crystal & space group & case & theory & remark & result & experimental value \\
\hline
Ba3SnTe4 & Pm-3m, No. 221 & - & PET-OMAD-S (machine-learned potential) & doubtful: the cell and its end members may not have kept one structure & formation energy referenced to the Fm-3m phases of SnTe and BaTe 52.85 meV atom⁻¹ & - \\
L12 Pt3Fe & - & - & AM05 & - & electronic density of states near the Fermi level (within about 0.4 eV) 1.148 states/eV per atom; spin polarisation in the vicinity of the Fermi level -40.38 %; maximum site-projected spin moment 3.230 μ_B & ordered moment 3.3 μB (for Fe) \\
Ir2Pt & I4/mmm, No. 139 & - & DFT-LDA & - & volume per atom 14.1 Å³ per atom & - \\
LiIBr2 & P63/mmc & - & r²SCAN & - & average electron effective mass 0.37 m_0 & - \\
Cd2HgS2Te & Imm2, No. 44 & - & Stillinger-Weber (force field) & without LO-TO splitting & ω_max(Γ) 369 cm^-1 & - \\
Ta5Cu & Cmmm, No. 65 & - & GGA-PBEsol & - & bulk modulus B 203 GPa & - \\
tetragonal zircon BiVO4 & I4_1/amd, No. 141 & uniaxial strain ∥ [001]: +1.5% & GGA-PBEsol & - & volume per atom 14.3 Å³ per atom & unstrained BiVO4 (I41/amd): volume 14.63 Å³/atom (diffraction) \\
TiMo3 & Fm-3m & - & r²SCAN & - & elastic modulus C44 47.57 GPa; isotropic Poisson ratio (VRH) 0.369; longitudinal sound velocity v_l (polycrystalline) 5.972 km/s; transverse acoustic velocity v_T in polycrystalline form 2.723 km/s; θ_D^el 365.6 K & - \\
Ni5AuSn6 & R-3, No. 148 & - & r²SCAN+rVV10 & - & electronic density of states near the Fermi level (within about 0.4 eV) 0.448 states/eV per atom; formation energy referenced to the P63/mmc phases of AuSn and NiSn -0.560 meV atom⁻¹ & - \\
K3VO8 & I-42m, No. 121 & - & MACE-MPA-0 (machine-learned potential) & - & volume per atom 15.5 Å³ per atom & - \\
wurtzite ZnSe & P63mc & +2% uniaxial strain along [1-100] & PET-MAD-S 1.6 (machine-learned potential) & - & E_strain 2.195 meV atom⁻¹; axial stress under uniaxial loading (tensile positive) 1.557 GPa & - \\
CaAu2Si2 & I4/mmm & - & PET-MAD-S 1.6 (machine-learned potential) & without LO-TO splitting & ω_max(Γ) 455 cm^-1 & - \\
ScSb3Se4Te2 & Pm, No. 6 & - & r²SCAN+D3(BJ)-ATM & - & ΔE_f -0.58 eV/atom & - \\
YGdAl4 & F-43m, No. 216 & - & r²SCAN & - & theoretical energy gap 0.00 eV & - \\
L21 MgNi2Sb & - & - & WC & - & theoretical energy gap 0.00 eV & - \\
K2ScInI4Br2 & P-1, No. 2 & - & r²SCAN & without LO-TO splitting & ω_max(Γ) 242 cm^-1 & - \\